Simulation summary

Q: What does LDA give for W2NiCoAs4 (P-3m1)?
A: The N(E) within ~0.2 eV of E_F is 0.356 states/eV per atom.

Q: What does HSE06 give for ordered AlP0.8Sb0.2 (Imm2)?
A: The computed VBM–CBM gap is 1.17 eV.

Q: What does PBEsol give for SrCo3O4 (P4/mmm)?
A: The heat of formation is -1.21 eV atom⁻¹.

Task: estimate the HSE06+BSE result for Y2O3 (R-3c).
Answer: E_B of the lowest-lying direct exciton 0.546 eV, E_opt (first bright exciton) 5.636 eV and n(589 nm) with excitonic effects 2.057
Measurements on Y2O3 (Ia-3) find a refractive index of 1.92 (mean index).

Task: estimate the TASK result for CdSr2PAs (P21/m) (remark: doubtful: a reported test of magnetic order or of stability may not show what is said of it).
Answer: computed VBM–CBM gap 1.72 eV

Task: estimate the PBEsol result for ScGe2SbS5 (Cm).
Answer: volume 21.6 A^3/atom

Q: What does MS-B86bl give for BiSc2Se (R-3m) (on the lattice of In2BiSe)?
A: The N(E) within ~0.2 eV of E_F is 0.615 states/eV per atom and the Fermi-surface average of v_F is 3.764 10⁵ m/s.

Q: What does RS-DDH give for chalcopyrite cadmium silicon phosphide (+3.6% uniaxial strain along [110], other dimensions held)?
A: The computed VBM–CBM gap is 1.84 eV.
As measured, unstrained CdSiP2 (chalcopyrite, I-42d) has a band gap of 2.2 eV (298 K).

Task: estimate the r2SCAN result for 10H-zinc sulfide (-2.4% biaxial strain in the (0001) plane).
Answer: lattice parameter a 3.718 Å, lattice parameter c 31.61 Å, ρ 4.275 g/cm³, mean NN distance 2.305 Å, shortest S–neighbor distance in the first coordination shell 2.304 Å and largest S–ligand distance in the first coordination shell 2.326 Å
When unstrained ZnS (phase not stated) is measured, the density is 4 g/cm³. When unstrained ZnS (wurtzite 10H, P63mc) is measured, a = 3.824, c = 31.2 Å.

Q: What does LAK give for Cs2MgI4 (I4/mmm)?
A: The computed VBM–CBM gap is 3.20 eV.

Q: What does PBEsol give for PtCaH2 (R-3m)?
A: The lowest optical phonon frequency at Γ (imaginary shown as negative) is 125.3 1/cm.

Task: estimate the PET-OMAD-S (machine-learned potential) result for ordered LaTa0.5Nb0.5Se4 (C2) (on the lattice of Lu2TaNbSe8) (remark: without LO-TO splitting).
Answer: highest phonon wavenumber at q = 0 (without LO–TO splitting) 275 1/cm

Q: What does r2SCAN+rVV10 give for SnZrS2Se2 (P-3m1) (remark: without LO-TO splitting)?
A: The highest phonon wavenumber at q = 0 (without LO–TO splitting) is 340 1/cm.

Task: estimate the SevenNet-l3i5 (machine-learned potential) result for InBi3Sb4O12 (P1) (remark: doubtful: it relaxed to a cell whose proportions differ from the given one's by over 8%).
Answer: heat of formation -1.29 eV atom⁻¹

Task: estimate the HSE06 result for Ru4ZrMg (F-43m) (+3% biaxial strain in the (001) plane).
Answer: volume 16.0 A^3/atom

Q: What does HSE12s give for VPb2Cl6 (C2/m)?
A: The computed VBM–CBM gap is 3.04 eV.

Task: estimate the LMBJ result for ordered Sr0.25Ba0.75S (P4/mmm) (remark: doubtful).
Answer: electron band mass 0.54 m_0

Q: What does HSE06 give for ordered Y3ZnAl0.5In1.5 (I4mm)?
A: The heat of formation is -0.53 eV atom⁻¹.

Q: What does r2SCAN give for NaSrBa2 (Cmmm)?
A: The electron-phonon interaction constant lambda is 0.321 and the average distance an electron travels between collisions at 300 K is 7.320 nm.

Q: What does HSE06 give for InAg2BSe4 (I-4)?
A: The electron band mass is 0.13 m_0.

Q: What does mBEEF give for SnGdN (P4/nmm) (at 2 GPa)?
A: The N(E) within ~0.2 eV of E_F is 0.433 states/eV per atom, the spin polarisation in the vicinity of the Fermi level is 18.80 % and the largest local spin magnetic moment μ_spin is 6.804 μ_B.

Q: What does PBEsol give for SnZn4S5 (I4/mmm)?
A: The N(E) within ~0.2 eV of E_F is 0.180 states/eV per atom.

Task: estimate the MACE-MPA-0 (machine-learned potential) result for GaIn2Cd3As3S3 (Cm) (remark: without LO-TO splitting).
Answer: highest phonon wavenumber at q = 0 (without LO–TO splitting) 266 1/cm

Q: What does r2SCAN+D3(BJ) give for ordered W0.25Mo0.75Se2 (P-6m2) (+1.5% uniaxial strain along [11-20])?
A: The lattice parameter a is 3.304 Å, the lattice parameter c is 25.99 Å, the ρ is 7.389 g/cm³, the mean NN distance is 2.521 Å, the shortest Mo–neighbor distance in the first coordination shell is 2.520 Å and the largest Mo–ligand distance in the first coordination shell is 2.533 Å.

Task: estimate the WC result for SnZnHf4N2 (P-6m2).
Answer: N(E) within ~0.2 eV of E_F 0.338 states/eV per atom

Q: What does TASK give for AlAsO4 (Cmmm)?
A: The hole effective mass (harmonic mean over directions) is 1.280 m_0.

Task: estimate the PBEsol result for HfGeSe (P4/nmm).
Answer: volume 18.3 A^3/atom
When it is measured, the volume is 18.61 Å³/atom (diffraction).

Task: estimate the PET-MAD-S 1.6 (machine-learned potential) result for TaW3GeSi7 (P4mm).
Answer: Hill shear modulus 160.9 GPa, Young's modulus (Voigt–Reuss–Hill average) 375.8 GPa, c11 333.9 GPa, c12 118.1 GPa, c13 86.69 GPa and c33 453.4 GPa

Task: estimate the r2SCAN result for CdPb2S2Se (Cm) (+2% biaxial strain in the (001) plane).
Answer: static dielectric constant 40.6

Task: estimate the vdW-DF-cx result for CuGeAsTe (R3m).
Answer: volume 25.2 A^3/atom

Q: What does r2SCAN give for WZrN (Imma)?
A: The N(E) within ~0.2 eV of E_F is 0.403 states/eV per atom, the unscreened plasma energy averaged over polarisation directions is 4.249 eV and the ρ_0λ averaged over transport directions is 14.61 10⁻¹⁶ Ω m².

Task: estimate the GLLB-SC result for ZnHgMgS3 (P3m1).
Answer: hole effective mass (harmonic mean over directions) 0.494 m_0